DD-RSH-CAM run on Ga1 S1 (R-3m) finished: calculated direct gap Eg,dir = 3.099 eV; vs experiment: Ga1 S1 (3-layer polytype, R-3m): band gap = 2.55 eV (film, room-temperature photoluminescence)
DFT (r2SCAN) run on Rb3AuC4N4 (R3c), on the lattice of K3AuC4N4 finished: calculated direct gap Eg,dir = 4.665 eV
DD-r²SCANH run on InGaY2N4 (R3m), +3.6% uniaxial strain along [11-20] finished: calculated direct gap Eg,dir = 1.818 eV
DD-r²SCANH run on F6 Sn1 Sr1 (P312) finished: calculated direct gap Eg,dir = 12.29 eV
evGW0@r²SCAN run on Hg1 Na1 Sb1 Se4 (I-4) finished: calculated direct gap Eg,dir = 2.565 eV
HISS run on Ba3 Ge16 Sr5 (Pm) (remark: doubtful: the cells may differ in a second way, such as a distortion that only some of them made, so their differences needn't come from the stated change) finished: calculated direct gap Eg,dir = 1.060 eV
HSE06+D3(BJ) run on SiP (R-3m), at 3 GPa (remark: doubtful: the gap is so narrow that the bands may be crossed or inverted) finished: calculated direct gap Eg,dir = 2.381 eV; vs experiment: SiP (Cmc21) at ambient pressure: band gap = 1.71 eV
PBE0 run on Al4 As3 P1 (P-4m2), under biaxial strain of +2% in the (001) plane finished: calculated direct gap Eg,dir = 2.701 eV
r²SCAN+D3(BJ) run on Sr4GeTeI2 (P2/m), +3% uniaxial strain along [100], other dimensions held finished: calculated direct gap Eg,dir = 0.427 eV
DFT (LDA) run on Al1 N3 Sc1 Y1 (P3m1), ε_[0001] = +2%, uniaxial finished: calculated direct gap Eg,dir = 1.365 eV
DFT (LDA) run on Na2CN2 (C2/m) finished: calculated direct gap Eg,dir = 2.939 eV
hybrid DFT (HSE06) run on Al7 As1 N2 P4 (R3m) finished: calculated direct gap Eg,dir = 0.401 eV, directionally averaged hole effective mass (harmonic mean) = 0.343 m_e
GW (G0W0 from r²SCAN) run on As5 Ga4 In2 P1 (Pmm2), ε_[001] = -2.4%, uniaxial finished: calculated direct gap Eg,dir = 1.121 eV
r²SCAN+D3(BJ)-ATM run on Li2Lu2STe3 (C2) finished: calculated direct gap Eg,dir = 2.700 eV
r²SCAN+rVV10 run on Cd1 O6 Ti1 W1 (P312) finished: calculated direct gap Eg,dir = 3.101 eV
DFT (LDA) run on B2PN (R3m) (remark: doubtful: the gap is so narrow that the bands may be crossed or inverted) finished: calculated direct gap Eg,dir = 1.536 eV
M06-SX run on AgAlSe2 (P-4m2), -1.2% biaxial strain in the (001) plane finished: calculated direct gap Eg,dir = 2.078 eV; vs experiment: unstrained AgAlSe2 (chalcopyrite, I-42d): band gap = 2.55 eV
PBEsol0 run on Ge1 Ir1 Mg1 Sc1 (F-43m) finished: calculated direct gap Eg,dir = 1.822 eV
hybrid DFT (HSE06) run on Ba1 Se2 (I4/mcm) finished: calculated direct gap Eg,dir = 2.375 eV
B1WC run on As1 Ga3 P2 (Imm2), at the lattice parameters of Al3P2As finished: calculated direct gap Eg,dir = 2.122 eV
hybrid DFT (HSE06) run on Cu2S3 (Fdd2), on the lattice of Ag2S3 (remark: doubtful: it relaxed to a cell whose proportions differ from the given one's by over 8%) finished: calculated direct gap Eg,dir = 2.354 eV
hybrid DFT (HSE06) run on K1 La1 O6 Sn2 (Imm2) finished: calculated direct gap Eg,dir = 3.533 eV
RS-DDH run on Cu2 Mg1 S4 Si1 (I-42m) finished: calculated direct gap Eg,dir = 2.976 eV; vs experiment: Cu2 Mg1 S4 Si1 (Pmn21): band gap = 3.2 eV (powder, UV/Vis/NIR diffuse reflectance)
SOGGA run on Al1 Cu1 Mg2 Se4 (I-42m), under biaxial strain of -3% in the (100) plane finished: calculated direct gap Eg,dir = 1.431 eV